With DD-r2SCANH with spin-orbit coupling, we obtain for stannite-type Cu2ZnGeSe4 (on the HSE06 structure) a theoretical E_g (direct) of 0.57 eV. Experimentally, Cu2ZnGeSe4 (I-4) has a band gap of 1.38 eV (powder, diffuse reflectance).

Calculations on perovskite ErFeO3 with revPBE+D3 yield a heat of formation of -2.4 eV atom⁻¹. In the lab, it shows a formation enthalpy of -1400 kJ/mol, or -2.903 eV/atom (298.15 K, solid-state electrochemical cells and DSC).

With optB88-vdW, we obtain for Cu (Fm-3m) a longitudinal sound speed of 4.79 km s⁻¹, a shear-wave speed of 2.32 km s⁻¹ and a Debye temperature θ_D of 334 K. Experiment gives Cu (Fm-3m) a longitudinal speed of sound of 5 km/s (298 K), a transverse speed of sound of 2.325 km/s (polycrystal, 295 K) and a Debye temperature of 315 K (fcc, 298 K).

With vdW-DF3-opt2, we obtain for Re4Si7 (Cm) a theoretical E_gap of 0.0 eV. As measured, ReSi1.75 (alloy, triclinic, P1) has a band gap of 0.15 eV (298 K, indirect, optical measurements).

Calculations on Be3Mn4Si3O12S (P-43n, no. 218) with vdW-DF3-opt2 yield a heat of formation of -2.4 eV atom⁻¹.

Calculations on enargite-type Cu3PS4 with r2SCAN yield an E_coh of 3.72 eV atom⁻¹.

With optB88-vdW, we obtain for CsCl-type LuPd (Pm-3m, no. 221) a heat of formation of -1.0 eV atom⁻¹.

Calculations on CsYTe3O8 (R-3) with PBE yield a unit-cell parameter a of 7.452 Å and a unit-cell edge length c of 29.565 Å. In the lab, it shows a = 7.377, c = 28.933 Å (298 K, diffraction).